Computed values

Q: What does DFT (r2SCAN) give for Zr4W3Mo3Re2(201) surface (C2/m)?
A: The surface energy σ is 3.09 J/m^2.

As measured, K2Pb2O3 (I213) has a density of 5.98 g/cm³ (cubic).
Q: What does r²SCAN+rVV10 give for K2Pb2O3 (I213)?
A: The mass density is 6.17 g cm⁻³, the formation energy ΔE_cp relative to the most competing phases is -56 meV atom⁻¹ and the cohesion energy is 3.82 eV atom⁻¹.

Task: estimate the DFT (r2SCAN) result for ScNb4Ge3 (I4/mcm).
Answer: enthalpy of formation -0.52 eV atom⁻¹

Task: estimate the DFT (r2SCAN) result for Fe4RhPt4B (P1).
Answer: magnetization M 1.37 μ_B/atom

Task: estimate the DFT (r2SCAN) result for Cu3ZnGa2Si5AsP12 (P1).
Answer: optical dielectric constant calculated with r2SCAN 11.96

Task: estimate the G₀W₀@r²SCAN (with r²SCAN's spin-orbit coupling added) result for Bi12TiO20 (I23).
Answer: calculated lowest direct energy gap at the G0W0 level including spin–orbit interaction 3.74 eV and calculated E_g,dir − E_g (G0W0+SOC) 0.32 eV

Q: What does DFT (r2SCAN) give for Zr9Sn3C8 (R-3m)?
A: The bulk modulus B_0 is 173 GPa.

Task: estimate the r²SCAN+rVV10 result for Zr3Si3TeSe2 (Pmmn).
Answer: magnetization M 0.00 μ_B/atom

Task: estimate the learned potential, on a structure that it relaxed and DFT didn't result for trirutile nickel tantalate(110) surface (slab: large).
Answer: OH adsorption energy E_ads by machine-learned force field (MLFF-optimised geometry, not re-optimised with DFT) 0.41 eV, NH3 adsorption energy E_ads by machine-learned force field (MLFF-optimised geometry, not re-optimised with DFT) -1.89 eV and OH adsorption energy minus NH3 adsorption energy from a machine learning potential on its own optimised structure without DFT reoptimisation 2.31 eV

Q: What does a hybrid's calculation of manganese's light (HSE06 ΔSCF on r²SCAN+U's structure, scaled to measurement) give for Ca3Ag3Mg4F17 (Pmc21) (ion: Mn2+)?
A: The Mn²⁺ emission energy is 2.44 eV.

Q: What does r²SCAN+rVV10 give for SnSb2 (P-3m1)?
A: The enthalpy of formation is 0.00 eV atom⁻¹.

Q: What does DFT (r2SCAN) give for Cu2CdTiO4 (I-42m)?
A: The magnetization M is 0.00 μ_B/atom.

Task: estimate the DFT (r2SCAN) result for CuCo5Te8 (F-43m).
Answer: magnetization M 0.14 μ_B/atom

Q: What does r²SCAN+U+rVV10 give for Ni2V4MoO15 (C2/m)?
A: The mass density is 4.43 g cm⁻³ and the formation energy ΔE_cp relative to the most competing phases is 23 meV atom⁻¹.

Task: estimate the DFT (r2SCAN) result for TlBa2RhNb2O9 (P-3m1).
Answer: bulk modulus B_0 178 GPa

Task: estimate the DFT (PBEsol) result for the (201) surface of Sc15Ru8IrPt7Si (Cm).
Answer: surface energy σ 2.09 J/m^2

Task: estimate the DFT (PBEsol) result for NaCu4O5 (I4/m).
Answer: bulk modulus B_0 131 GPa

Q: What does DFT (r2SCAN) give for Pt2ZnAl (I4/mmm)?
A: The shear modulus μ is 79 GPa and the Young's modulus (Y) is 211 GPa.

Task: estimate the r²SCANh result for Sr5PtSe4 (R-3m).
Answer: enthalpy of formation -2.07 eV atom⁻¹

Task: estimate the r²SCAN+rVV10 result for HgSbTeF7 (P-1).
Answer: shear modulus μ 8 GPa and Young's modulus (Y) 20 GPa

Q: What does DFT (r2SCAN) give for La2Tl (P63/mmc) (no spin)?
A: The mass density is 8.15 g cm⁻³, the cohesion energy is 3.72 eV atom⁻¹ and the density of states at the Fermi level is 1.414 per eV per atom.

Q: What does DFT (r2SCAN) give for KDyP2O7·2H2O (P21/c) (remark: 4f moments left out)?
A: The magnetization M is 0.00 μ_B/atom.

Q: What does r²SCANh give for Ag4O2N2S (Pc) (no spin)?
A: The calculated minimum direct band gap is 1.68 eV and the mass density is 6.44 g cm⁻³.

Task: estimate the DFT (r2SCAN) result for ScTi5N3 (Imma).
Answer: mass density 4.60 g cm⁻³, formation energy ΔE_cp relative to the most competing phases 49 meV atom⁻¹, cohesion energy 6.06 eV atom⁻¹ and density of states at the Fermi level 0.48 per eV per atom

Task: estimate the DFT (r2SCAN) result for CaFe4Pt2 (P42/mnm).
Answer: mass density 9.59 g cm⁻³, formation energy ΔE_cp relative to the most competing phases 132 meV atom⁻¹, cohesion energy 4.89 eV atom⁻¹ and density of states at the Fermi level 0.57 per eV per atom

Task: estimate the RPBE result for Zr3Ru4Bi(001) surface (P4/mmm).
Answer: adsorption energy of intact N2 (RPBE) -0.59 eV

Task: estimate the r²SCAN+rVV10 result for the neutral Mg vacancy in Bi4Mg3Te9 (C2/m).
Answer: total magnetic moment change ΔM upon vacancy formation 0.00 μ_B

Task: estimate the DFT (r2SCAN) result for Sc2ZrMoN4 (Pmmn).
Answer: bulk modulus B_0 261 GPa

Task: estimate the DFT (r2SCAN) result for PbGe12Si11O48 (P1).
Answer: mass density 3.75 g cm⁻³, formation energy ΔE_cp relative to the most competing phases 63 meV atom⁻¹ and cohesion energy 5.53 eV atom⁻¹

Q: What does hybrid DFT (HSE06) give for CsNa4LiLu10O18 (C2/m)?
A: The calculated band gap is 5.64 eV.

Q: What does r²SCAN+rVV10 give for K2Ba6Ge4Te5 (C2)?
A: The magnetization M is 0.00 μ_B/atom.

Task: estimate the r²SCAN+rVV10 result for Cs2SiAs2 (P42/mcm).
Answer: bulk modulus B_0 18 GPa